First-principles data

V7Pt in No. 139
functional: optB88-vdW
DOS within ~0.2 eV of E_F: 0.755 states/eV per atom

MgScInAl in No. 47
functional: AM05
DOS within ~0.2 eV of E_F: 0.332 states/eV per atom
mean Fermi speed: 7.088 10⁵ m/s

Pt3Zn4 in R-3m
functional: OFR2
DOS within ~0.2 eV of E_F: 0.354 states/eV per atom

GdAg2In in No. 225, shear strain of +4.5% between the [110] and [001] directions
functional: HISS
DOS within ~0.2 eV of E_F: 0.264 states/eV per atom
spin polarization ratio near the Fermi energy: -13.00 %
largest local magnetic moment (spin contribution): 7.111 μ_B

MnTaMoIr in No. 216
functional: DFT (r2SCAN)
remark: doubtful
DOS within ~0.2 eV of E_F: 0.738 states/eV per atom
mean Fermi speed: 2.745 10⁵ m/s
spin polarization ratio near the Fermi energy: 83.22 %
G_VRH: 113.2 GPa
Young's modulus (Voigt–Reuss–Hill average): 291.3 GPa
C11: 354.2 GPa

TaIr2Al5 in No. 139
functional: DFT (r2SCAN)
DOS within ~0.2 eV of E_F: 0.130 states/eV per atom
G_VRH: 110.7 GPa
Young's modulus (Voigt–Reuss–Hill average): 274.2 GPa
C11: 324.2 GPa
C12: 113.0 GPa
C13: 109.8 GPa

Fe5Ga in No. 123
functional: DFT (r2SCAN)
DOS within ~0.2 eV of E_F: 0.631 states/eV per atom
spin polarization ratio near the Fermi energy: -51.06 %
largest local magnetic moment (spin contribution): 2.756 μ_B

In2Fe2SbTe3 in Imm2
functional: hybrid DFT (HSE06)
DOS within ~0.2 eV of E_F: 0.225 states/eV per atom
spin polarization ratio near the Fermi energy: 19.52 %
largest local magnetic moment (spin contribution): 3.450 μ_B

LuZrSi2 in No. 38, constrained to the YLuSi2 lattice
functional: MS-B86bl
DOS within ~0.2 eV of E_F: 0.467 states/eV per atom
mean Fermi speed: 3.894 10⁵ m/s

MgZnMo2P4 in No. 164
functional: LAK
DOS within ~0.2 eV of E_F: 0.120 states/eV per atom

La3LuRu4Sn2 in No. 38, constrained to the La3LuNi4Sn2 lattice
functional: SOGGA
DOS within ~0.2 eV of E_F: 0.909 states/eV per atom

Mn3Pt in No. 221
functional: WC
remark: not the ground state
DOS within ~0.2 eV of E_F: 1.187 states/eV per atom
mean Fermi speed: 3.605 10⁵ m/s
spin polarization ratio near the Fermi energy: 16.24 %
largest local magnetic moment (spin contribution): 0.567 μ_B
measured: ordered moment = 3 μB (for Mn, give or take 0.3, at 77 K, by neutron diffraction, on a powder)

HfNi4Cd in No. 216
functional: DFT (LDA)
DOS within ~0.2 eV of E_F: 0.672 states/eV per atom

VCo2Si3 in No. 160, ε_[0001] = +1%, uniaxial
functional: DFT (PBEsol)
DOS within ~0.2 eV of E_F: 0.425 states/eV per atom
E_strain: 0.967 meV/atom
σ (uniaxial, tension positive): 2.640 GPa

TaSiC2 in No. 25
functional: MS2
DOS within ~0.2 eV of E_F: 0.310 states/eV per atom
mean Fermi speed: 4.032 10⁵ m/s

Hf4Si2CP in No. 164
functional: revTPSS
DOS within ~0.2 eV of E_F: 0.412 states/eV per atom